Crystal	Space group	Case	Method	Result	expt.
magnesium calcium oxide (MgCa$_4$O$_5$)	I4/m	-	HSE	calculated lowest direct bandgap 5.954 eV; hole conductivity effective mass (directional harmonic mean) 0.867 m₀	-
MgCdSeTe	R3m	at 4 GPa	SCAN	calculated lowest direct bandgap 1.546 eV	-
ordered Ga$_{0.6}$Al$_{0.4}$N	I$\bar{4}$m2	at 6 GPa	HSE	calculated lowest direct bandgap 4.021 eV	Ga0.6Al0.4N (alloy, wurtzite, P63mc): band gap = 4.22 eV (film, 295 K, optical transmission)
PbSnSSe	R3m	+1.6% uniaxial strain along [1-100], other dimensions held	HSE	calculated lowest direct bandgap 0.418 eV	-
Li2LaRhO4	P2/m	-	M06-HF	calculated lowest direct bandgap 11.15 eV	-
yttrium aluminum nitride (YAl$_3$N$_4$)	I$\bar{4}$2m	-	HSE	calculated lowest direct bandgap 4.264 eV	-
c-In$_2$O$_3$	-	-	GW (G₀W₀@r2SCAN)	calculated lowest direct bandgap 1.994 eV	band gap = 2.7 eV
ordered Cd$_{0.5}$Zn$_{0.5}$S	P$\bar{4}$m2	at 1 GPa	HSE	calculated lowest direct bandgap 2.608 eV	-
Ba2SrCaO4	P2/m	+1.8% shear strain between [100] and [010]	GGA-PBEsol	calculated lowest direct bandgap 2.247 eV	-
magnesium tin oxide (MgSnO$_3$)	R32	-	B3PW91	calculated lowest direct bandgap 4.401 eV	-
Hg$_2$Mg$_2$Se$_3$Te	P$\bar{4}$m2	-	DFT-LDA	calculated lowest direct bandgap 0.170 eV	-
Li$_2$PbGeS$_3$Se	Cm	-	GGA-PBEsol	calculated lowest direct bandgap 2.079 eV	-